PET-OMat-S (machine-learned potential) gives the (010) surface of Al6 Co1 Ir5 in Cmmm, No. 65 (12.7 Å film) a surface energy of 1.76 J/m2. PBEsol predicts that the point defect W_Hf in C1 Hf1 N2 Ti2 in P3̄m1, No. 164 (1 in 4) has a density of states within about 0.4 eV of the Fermi level of 0.323 states/eV per atom. HSE06 predicts that the (110) surface of zinc-blende AlP in F-43m (9.6 Å film) has a calculated band gap of 1.67 eV. In experiments on bulk AlP (cubic, F-43m), the band gap is 2.42 eV. PW91 predicts that the (0001) surface of 4H-Ge in P6₃/mmc, No. 194 (6.7 Å film, hydrogen-capped) has a calculated band gap of 0.54 eV. PBEsol+D3(BJ) gives Br5 Cl4 Cs3 Mg3 in P1̄, No. 2 an energy of formation of -2.20 eV/atom. r²SCAN predicts that wolframite InTaO₄ in P2/c, No. 13 has a volume of 12.1 Å³/atom. Experiment gives it a volume of 11.98 Å³/atom (diffraction). PBE gives the point defect Mn_Mo in body-centered cubic Mo (1 in 32) a density of states within about 0.4 eV of the Fermi level of 0.683 states/eV per atom, a spin polarisation near the Fermi level of 7.97 %, a net spin moment of the cell of 2.645 μB and a largest spin moment on one atom of 2.600 μB. PBE gives the (100) surface of Mo1 N2 Ru1 in Pnnm, No. 58 (9.9 Å film) a density of states within about 0.2 eV of the Fermi level of 0.660 states/eV per atom. PBEsol predicts that the (001) surface of Nb3Au2 in I4/mmm (15.1 Å film) has a mean distance to the nearest neighbour of 2.817 Å, a distance between the film's outermost nuclei of 13.58 Å and a shortest distance between two atoms of 2.807 Å. PBEsol predicts that the point defect Ga_Si (site 3 of 3) in Ge1 Mo1 Si3 Ti3 in Pmm2, No. 25 (under -2.4% of biaxial strain in the (001) plane (on the ordered crystal's own axes), 8.33% Ga) has a lattice constant a of 3.415 Å, a lattice constant b of 4.316 Å, a lattice constant c of 7.760 Å, a mean distance from the doped site to its 12 nearest neighbours of 2.755 Å and a change in volume per atom of 0.462 %. r²SCAN predicts that the point defect K_Cs in Cs1 La1 Si4 in C222₁, No. 20 (25% K) has a density of states within about 0.4 eV of the Fermi level of 0.207 states/eV per atom. PBEsol gives the (111) surface of fcc Au (7.1 Å film) a density of states within about 0.2 eV of the Fermi level of 0.318 states/eV per atom. PBE gives Hf1 Mg2 O6 Ti1 in R3m, No. 160 a density of 4.715 g/cm³, a mean distance to the nearest neighbour of 1.939 Å, a lattice constant a of 5.580 Å, a lattice constant c of 14.53 Å and a mean distance from Mg to its 3 nearest neighbours of 2.021 Å. PET-MAD-S 1.6 (machine-learned potential) gives Ag6 As4 Na3 P2 Sc3 in P321, No. 150 a volume of 19.3 Å³/atom. PBEsol gives a sheet of GeSb2Se2Te2 (remark: doubtful) an ionization energy of 5.64 eV. r²SCAN gives the (100) surface of Mo1 Ta1 W1 in Fmm2, No. 42 (6.4 Å film) (remark: doubtful: it includes the strain energy of another functional's geometry) a surface energy of 3.80 J/m2. r²SCAN gives the point defect Ag_Ni in Co1 Ni1 Si6 Ti1 in Cm, No. 8 (1 in 4) a density of states within about 0.4 eV of the Fermi level of 0.269 states/eV per atom. HSEsol gives Bi2 Sb4 Te9 in P1̄, No. 2 a calculated widest gap near the Fermi level of 0.298 eV and a calculated gap between filled and empty levels of 0.298 eV. HSEsol predicts that the (100) surface of O4 Te1 Zn1 in Pnma, No. 62 (14.6 Å film) has a calculated band gap of 0.00 eV. r²SCAN predicts that the point defect Sn_As in Ag1 As1 K2 in Cmcm, No. 63 (25% Sn) has a net spin moment of the cell of 1 μB and a largest spin moment on one atom of 0.257 μB. PBE gives the (100) surface of Ni1 Pd1 Si2 in P2₁, No. 4 (9.0 Å film) a density of states within about 0.2 eV of the Fermi level of 0.376 states/eV per atom. PBEsol gives NaInO2 in R-3m a lattice constant a of 3.245 Å, a lattice constant c of 16.39 Å, a density of 5.659 g/cm³, a mean distance to the nearest neighbour of 2.267 Å and a mean distance from In to its 6 nearest neighbours of 2.210 Å. Experiment gives NaInO2 (R-3m) a = 3.235 Å (rhombohedral delafossite, hexagonal setting). HSE06 gives the (010) surface of Ge3 Si2 Sn1 in Cm, No. 8 (4.0 Å film, hydrogen-capped) a calculated smallest direct gap of 2.758 eV. revPBE gives Bi1 Mg1 Sb1 Y1 in P4/nmm, No. 129 (remark: doubtful) a density of states within about 0.4 eV of the Fermi level of 0.481 states/eV per atom.